DFT results

Task: estimate the PBE result for hexagonal As1 Ca4 O3 Rb1 [P-6m2] (uniaxial [0001] strain of +0.8%).
Answer: strain energy per atom 0.148 meV atom⁻¹ and uniaxial stress σ (positive in tension) 0.343 GPa

Measurements on unstrained FeSi (ε, B20, P213) find a band gap of 0.06 eV.
Task: estimate the LDA result for epsilon-FeSi [P2<sub>1</sub>3] (-1% isotropic strain within the (111) plane) (remark: doubtful: the gap is so narrow that the bands may be crossed or inverted).
Answer: calculated energy band gap 0.09 eV

Task: estimate the PBEsol result for trigonal ordered Cd<sub>0.5</sub>Zn<sub>0.5</sub>Se [P3m1].
Answer: unit-cell parameter a 4.128 Å, lattice parameter c 6.838 Å, crystallographic density D<sub>x</sub> 5.523 g/cm3 and mean nearest-neighbour (NN) spacing 2.493 Å

Task: estimate the LDA result for monoclinic Cd1 Hg5 Te6 [C2] (+2% isotropic strain within the (001) plane).
Answer: volume per atom 29.8 Å^3/atom

Q: What does PBEsol give for rhombohedral Al1 B1 O3 [R-3c] (keeping the FeBO<sub>3</sub> lattice)?
A: The calculated energy band gap is 5.10 eV.

When unstrained LaNi2As2 (tetragonal CaBe2Ge2-type, P4/nmm) is measured, c = 9.47 Å (diffraction).
Task: estimate the PBE result for LaNi2As2 [P4/nmm] (-2.4% biaxial strain in the (001) plane).
Answer: unit-cell parameter a 4.170 Å, lattice parameter c 9.745 Å, crystallographic density D<sub>x</sub> 7.959 g/cm3, mean nearest-neighbour (NN) spacing 2.565 Å, minimum first-shell distance around Ni 2.395 Å and longest center-to-vertex distance in the Ni coordination polyhedron 2.440 Å

As measured, GeSe (Pnma) has a volume of 22.91 Å³/atom (diffraction).
Task: estimate the PBE result for rock-salt GeSe.
Answer: volume per atom 22.6 Å^3/atom

Q: What does PBEsol give for rhombohedral Cd1 N2 Ti1 [R-3m] (+0.8% isotropic strain within the (0001) plane)?
A: The strain energy per atom is 1.786 meV atom⁻¹ and the average of the two in-plane principal stresses (tension taken as positive) is 3.282 GPa.

Measurements on Ge (Fd-3m) find a volume of 22.63 Å³/atom (298 K, diffraction).
Q: What does r2SCAN give for Ge?
A: The volume per atom is 22.9 Å^3/atom.

Task: estimate the PBEsol result for monoclinic Al7 B1 N8 [Cm].
Answer: volume per atom 9.9 Å^3/atom

When Se1 Zn1 (F-43m) is measured, the band gap is 2.7 eV (bulk).
Task: estimate the PBE0@PBE result for hexagonal Se1 Zn1 [P6<sub>2</sub>22].
Answer: calculated minimum direct energy gap 2.328 eV

Q: What does PBEsol+SOC give for zinc-blende GaBi [F-43m] (-3% biaxial strain in the (110) plane)?
A: The mean density of states in a window of roughly ±0.2 eV centred on E<sub>F</sub> is 0.132 states/eV per atom.